Simulation summary

LDA predicts that CoSb₆Te₂ (space group P-62m, no. 189) (under 3 GPa) has a mean atomic volume of 23.9 Å3/atom.

PBE0@PBE predicts that Ge3Si3N8 (space group R3) (+2.25% biaxial strain in the (0001) plane) has a calculated lowest direct band-gap energy E_dir of 4.499 eV.

PBEsol gives SrGaGeH (space group P3m1) (+2% biaxial strain in the (10-10) plane, other dimensions held) a strain-induced change in total energy of 5.365 meV per atom and an average in-plane stress (σxx + σyy)/2 (tensile > 0) of 2.148 GPa.

PET-OMat-S (machine-learned potential) predicts that MnZn2Te3 (space group Cm) (-0.8% uniaxial strain along [100]) has a strain-induced change in total energy of 0.264 meV per atom and a σ (uniaxial, tension positive) of -0.358 GPa.

PBE gives CaHfO₂S (space group P4/mmm, no. 123) (under 3 GPa) a modulus of rigidity (Hill average) of 70.00 GPa, a VRH Young's modulus of 178.2 GPa, an elastic stiffness constant C11 of 357.6 GPa, an elastic stiffness constant C12 of 82.75 GPa and an elastic stiffness constant C13 of 37.49 GPa.

LDA predicts that NaAgCuF₄ (space group Pc, no. 7) (+4.5% shear, axes [010] and [001]) (remark: doubtful) has a harmonic mean of the directional hole effective masses of 5.438 m0, a maximum site-projected spin moment of 0.657 μ_B and a strain-induced change in total energy of 1.478 meV per atom.

PW91 predicts that Ru2PtCoSi4 (space group Pm) (remark: doubtful: it includes the strain energy of another functional's geometry) has a formation energy of -0.59 eV atom⁻¹.

GW (G0W0 from PBE) predicts that scheelite-type calcium tungstate has a calculated lowest direct band-gap energy E_dir of 5.988 eV.

PBEsol predicts that TlGaSTe (space group Fmmm, no. 69) has a formation energy of -0.05 eV atom⁻¹.

PBE predicts that GaB6P7 (space group R3m) (remark: doubtful) has an electronic DOS in a window of about ±0.4 eV centered on the Fermi energy of 0.075 states/eV per atom.

MACE-MPA-0 (machine-learned potential) predicts that HfWO₄ (space group P4/mmm, no. 123) has a lowest optical phonon frequency at Γ (imaginary shown as negative) of -38.32 1/cm.

MACE-MPA-0 (machine-learned potential) gives MnCoNi6 (space group Pmm2) (+1% uniaxial strain along [010]) a strain-induced change in total energy of 0.802 meV per atom and a σ (uniaxial, tension positive) of 2.264 GPa.

optB88-vdW predicts that WSSe (space group R3m, no. 160) has a calculated electronic band gap of 0.98 eV. In experiments on WSSe (R3m), the optical gap is 1.77 eV (film, 1 layer, 295 K, micro-photoluminescence peak).

vdW-DF2 predicts that Ni₄Ag₅Sn₃ (space group P3m1, no. 156) (remark: doubtful: the average over energy may be far from the value at the Fermi level itself, and can even change the other way) has an electronic DOS in a window of about ±0.4 eV centered on the Fermi energy of 0.694 states/eV per atom.

PBEsol predicts that SnSi₃C₄ (space group P-43m, no. 215) (ε_biax = +1% in the (111) plane, all other strains zero) has an εs of 11.8.

PET-MAD-S 1.6 (machine-learned potential) predicts that TiWO5 (space group Pmn21) has a modulus of rigidity (Hill average) of 51.26 GPa, a VRH Young's modulus of 137.2 GPa, a νH of 0.339, a polycrystalline P-wave velocity of 6.097 km/s, a S-wave velocity of the polycrystalline material of 3.012 km/s and a Debye temperature from elastic constants of 427.2 K.

PBEsol predicts that InSb (indium antimonide) (biaxial ε∥ = -2%, (111) plane) has a strain-induced change in total energy of 8.612 meV per atom and an average in-plane stress (σxx + σyy)/2 (tensile > 0) of -1.915 GPa.

PBE0@PBE predicts that InGa₃Al₂N₆ (space group P3m1, no. 156) has a calculated lowest direct band-gap energy E_dir of 2.840 eV.

SevenNet-l3i5 (machine-learned potential) predicts that BaSrRu2O6 (space group Imm2) (+1% biaxial strain in the (001) plane) has a strain-induced change in total energy of 1.973 meV per atom and an average in-plane stress (σxx + σyy)/2 (tensile > 0) of 2.414 GPa.

PBEsol gives Nb₃CN₂ (space group Amm2, no. 38) a mean atomic volume of 11.5 Å3/atom.

PBE gives ScYO3 (space group R-3c) (at 2.5 GPa) a calculated electronic band gap of 3.43 eV. Experiment gives ScYO3 (amorphous) a band gap of 6.0 eV (film).

BLYP gives Na₂VF₆ (space group C2/m, no. 12) (remark: doubtful: it includes the strain energy of another functional's geometry) a structural energy difference relative to the P-3m1 form of -31.32 meV per atom.

MACE-MPA-0 (machine-learned potential) predicts that a 2D slab of HfNbSeSTe₂ (uniaxial strain of +4.8% in the sheet plane, transverse to the shortest primitive vector) has a strain-induced change in total energy of 12.74 meV per atom and a uniaxial stress (tension positive) of 2.113 N/m.

PBE+U predicts that Ca₂Ni₂SiO₇ (space group P-42₁m, no. 113) has a formation energy of -2.33 eV atom⁻¹.

PBE gives TaNb₂AsP₂ (space group Cm, no. 8) (uniaxial strain ε = +2% along [100]) a unit-cell parameter a of 12.27 Å, a unit cell dimension b of 3.363 Å, a c-axis lattice parameter of 10.11 Å, a volumetric mass density of 8.366 g/cm^3, a mean NN distance of 2.560 Å and a minimum first-shell coordination distance d_min of Ta of 2.553 Å.

GW (G0W0 from LDA) predicts that rock salt strontium oxide (space group Fm-3m, no. 225) has a calculated lowest direct band-gap energy E_dir of 5.443 eV. Experimentally, SrO (Fm-3m) has a smallest direct gap of 5.79 eV (NaCl type, single crystal, 2 K, direct gap at X point).

mBJ gives H₂CdGeO₄ (space group Pm, no. 6) (biaxial ε∥ = +0.5%, (001) plane) a calculated electronic band gap of 3.33 eV.

PBE gives AgY₂Ge₂ (space group P4/mbm, no. 127) (ε_biax = +2% in the (100) plane, all other strains zero) a mean NN distance of 2.788 Å, a minimum first-shell coordination distance d_min of Ag of 2.818 Å and a longest Ag–neighbour distance in the first coordination sphere of 2.876 Å.

PET-MAD-S 1.6 (machine-learned potential) gives Ge₃Si₅ (space group P3m1, no. 156) a mean atomic volume of 21.1 Å3/atom.

CHGNet 0.3.0 (machine-learned potential) predicts that LiVO₂ (space group P4/mmm, no. 123) (remark: not the ground state) has a modulus of rigidity (Hill average) of 38.50 GPa, a VRH Young's modulus of 105.9 GPa, an elastic stiffness constant C11 of 162.2 GPa, an elastic stiffness constant C12 of 97.54 GPa, an elastic stiffness constant C13 of 123.2 GPa and an elastic stiffness constant C33 of 373.5 GPa.

r²SCAN predicts that SrBaZr₂O₆ (space group Pmm2, no. 25) (remark: doubtful: it includes the strain energy of another functional's geometry) has a formation energy of -3.61 eV atom⁻¹.

PBE+D3(BJ) gives WMoS₄ (space group R3m, no. 160) (biaxial ε∥ = -1.2%, (0001) plane) a unit-cell parameter a of 3.117 Å, a c-axis lattice parameter of 36.30 Å, a volumetric mass density of 6.655 g/cm^3, a mean NN distance of 2.395 Å, a minimum first-shell coordination distance d_min of S of 2.391 Å and a longest S–neighbour distance in the first coordination sphere of 2.400 Å.